Formula; Space group; System; Method; Result; measured
cubic GeS; P2_13; -; r2SCAN+rVV10; theoretical least direct gap 2.12 eV; GeS (Pnma): smallest direct gap = 1.59 eV (single crystal, 295 K, photoreflectance)
rhombohedral CsK4Bi2; R-3m; -; HSE; theoretical least direct gap 0.23 eV; -
AgAu3O6; Pc; -; HSE; "theoretical least direct gap 1.92 eV; theoretical band gap with spin-orbit coupling 1.57 eV"; -
tetragonal CaHI; P4/nmm; -; HSE; theoretical least direct gap 4.48 eV; -
rhombohedral Ca4Ga2As2S3; R3m; -; r²SCAN; theoretical least direct gap 1.32 eV; -
orthorhombic Nb2O5; Imm2; no spin; r²SCAN; theoretical least direct gap 2.46 eV; Nb2O5 (orthorhombic T-phase, Pbam): band gap = 3.42 eV (powder, UV-vis spectroscopy)
cubic double perovskite Pb2ScSbO6; -; -; HSE; "theoretical least direct gap 3.89 eV; density 8.49 g/cm³; energy above competing phases 53 meV/atom"; -
trigonal Ba2Ag2O; P-3m1; -; r²SCAN; theoretical least direct gap 0.44 eV; -
Al2O3; P-3m1; -; HSE; theoretical least direct gap 6.53 eV; Al2O3 (sapphire, R-3c): band gap = 9.0 eV (300 K)
orthorhombic Li2CaSiO4; Pmn2_1; -; HSE; theoretical least direct gap 7.09 eV; -
pyrochlore Sn2Nb2O7; -; -; HSE; "theoretical least direct gap 1.80 eV; theoretical band gap with spin-orbit coupling 1.56 eV"; band gap = 2.22 eV (pyrochlore, cubic, powder, UV-vis diffuse reflectance)
tetragonal Na2HgGeO4; I-4; -; HSE; theoretical least direct gap 3.06 eV; -
Hg3SO4; Cm; -; HSE; theoretical least direct gap 2.37 eV; -
tetragonal CsGaF4; P4/mmm; -; HSE; theoretical least direct gap 8.22 eV; -
orthorhombic CaSO4; I222; -; HSE; theoretical least direct gap 7.79 eV; -
trigonal KSc(SO4)2; P-3; -; HSE; theoretical least direct gap 6.83 eV; -
orthorhombic ZrI2; Pmn2_1; -; r2SCAN+rVV10; theoretical least direct gap 0.40 eV; band gap = 0.1 eV (β (WTe2 type), approximate, electrical)
orthorhombic BC2N; Pmm2; -; HSE; theoretical least direct gap 3.09 eV; -
orthorhombic ordered Cs0.75Na0.25Ge; Cmcm; -; HSE; theoretical least direct gap 1.78 eV; -
Cs2Pb2Si4O11; C2/m; -; r²SCAN; theoretical least direct gap 3.92 eV; -
trigonal TlGa(SO4)2; P-3; -; HSE; theoretical least direct gap 6.80 eV; -
B4SeS3; R-3m; -; HSE; theoretical least direct gap 2.99 eV; -
KAgBi2S4; R-3m; -; HSE; theoretical least direct gap 2.08 eV; -
Li3Lu(BO3)2; P-3; -; HSE; "theoretical least direct gap 6.97 eV; density 4.30 g/cm³"; -